## marcasite FeTe2 (Pnnm)
HSEsol results
formation energy: -0.09 eV per atom
expt.: formation enthalpy -0.249 eV/atom (298 K)

## yuanjiangite (AuSn)
r²SCAN+rVV10 results
volume: 22.6 Å³ per atom
expt.: volume 22.35 Å³/atom (diffraction)

## monoclinic Eu₂W₃O₁₂ (europium(III) tungstate) (No. 15)
r²SCAN0 results
calculated band gap: 4.79 eV

## zinc-blende CdS (F-43m)
vdW-DF3-opt2 results
lattice constant a: 5.866 Å
expt.: a = 5.81 Å (zincblende, 298 K)

## antifluorite diberyllium boride (No. 225)
PBE+D3 results
volume: 7.6 Å³ per atom
expt.: volume 8.49 Å³/atom (diffraction)

## rock-salt LaSb (Fm-3m), on the r2SCAN+rVV10 structure
HSE06 with spin-orbit coupling results
calculated band gap: 0.00 eV
expt.: band gap 0 eV (NaCl type, a metal, no gap)

## cotunnite-type lead bromide
r²SCANh results
volume: 31.5 Å³ per atom
expt.: volume 30.34 Å³/atom (diffraction)

## monoclinic zinc diarsenide
LDA results
formation energy: -0.11 eV per atom
expt.: formation enthalpy -7.6 kcal/mol (298 K)

## hexagonal nickel(II) sulfide
revPBE results
volume: 13.8 Å³ per atom
expt.: volume 13.60 Å³/atom (diffraction)

## tetragonal CeVO₄ (cerium vanadate) (No. 141)
r²SCAN+U results
elastic constant C33: 290 GPa
elastic constant C44: 38.2 GPa
elastic constant C66: 7.5 GPa

## parascandolaite (potassium magnesium fluoride)
r²SCAN results
bulk modulus: 80 GPa
expt.: bulk modulus 75 GPa (cubic perovskite, adiabatic)

## rock-salt SmS (Fm-3m), 4f electrons in the valence
LDA results
formation energy: -2.33 eV per atom
expt.: formation enthalpy -103.2 kcal/mol, or -2.238 eV/atom (298 K)

## KTaO3 (Pm-3m)
LDA results
lattice constant a: 3.952 Å
expt.: a = 3.989 Å (cubic perovskite)

## post-perovskite calcium iridate
RPBE results
remark: in its own antiferromagnetic order
magnetic moment: 0.00 μB per atom
expt.: saturation moment per atom 0.008 μB (polycrystal, 5 K, SQUID magnetometry)

## K3B6O10Br (R3m), on the r2SCAN structure
G0W0 and the Bethe-Salpeter equation, for the lowest exciton, which may be dark or indirect results
calculated optical gap: 7.31 eV

## spinel mercury chromium sulfide
AM05 results
magnetic moment: 0.85 μB per atom
expt.: saturation moment per atom 0.757 μB (spinel, 4 K)

## perovskite potassium zinc fluoride
BEEF-vdW results
bulk modulus: 65 GPa
expt.: bulk modulus 79.97 GPa (cubic perovskite, 295 K, adiabatic, from single-crystal elastic constants, ultrasonic pulse)

## InAs (indium arsenide)
r²SCAN0 results
Debye temperature: 263 K
expt.: Debye temperature 249 K (bulk value)

## wittichenite BiCu₃S₃
r²SCANh results
remark: without LO-TO splitting
highest zone-center phonon: 345 cm⁻¹
expt.: BiCu3S3 (P212121): highest zone-centre phonon 331 cm⁻¹ (film, Raman)

## antifluorite rubidium sulfide
r²SCAN+D4 results
volume: 38.7 Å³ per atom
expt.: volume 37.31 Å³/atom (diffraction)

## tetragonal BiCuOSe (bismuth copper oxyselenide) (No. 129)
vdW-DF-cx results
formation energy: -0.71 eV per atom

## orthorhombic Tl₃PS₄ (thallium tetrathiophosphate) (No. 62)
LAK results
formation energy: -0.61 eV per atom

## cubic Au₂HfAl (No. 225)
PET-MAD (a learned potential that was trained on r²SCAN), at its own relaxed structure and not DFT's results
volume: 17.9 Å³ per atom

## AlB2-type chromium diboride
optB88-vdW results
bulk modulus: 250 GPa
expt.: bulk modulus 240.2 GPa (single crystal, 300 K, rectangular parallelepiped resonance)

## orthorhombic PbVO₃Cl (No. 62)
GGA-PBEsol results
volume: 15.7 Å³ per atom

## K3B6O10Cl (R3m)
PBE+D3 results
calculated band gap: 5.47 eV

## rock-salt HfN (Fm-3m)
PET-OMATPES (a learned potential that was trained on r²SCAN), at its own relaxed structure and not DFT's results
formation energy: -1.94 eV per atom
expt.: formation enthalpy -88.2 kcal/mol (B1, 298 K)

## monoclinic PbCrO₄ (lead chromate) (No. 14)
AM05 results
bulk modulus: 31 GPa
expt.: bulk modulus 57 GPa (powder, 295 K, X-ray diffraction in a diamond cell)

## ceria (CeO₂)
GGA-PBEsol results
formation energy: -3.51 eV per atom
expt.: formation enthalpy -1091 kJ/mol

## B3 aluminum phosphide
GGA-PBE results
volume: 20.9 Å³ per atom

## tetragonal HoVO₄ (holmium orthovanadate) (No. 141)
r²SCANh results
elastic constant C33: 344 GPa
elastic constant C44: 52.4 GPa
elastic constant C66: 19.9 GPa
expt.: C33 310.5 GPa, C44 48.5 GPa, C66 16.07 GPa

## pyrite-type ruthenium disulfide
GGA-PBEsol results
formation energy: -0.70 eV per atom
expt.: formation enthalpy -197 kJ/mol, or -0.681 eV/atom (single crystal)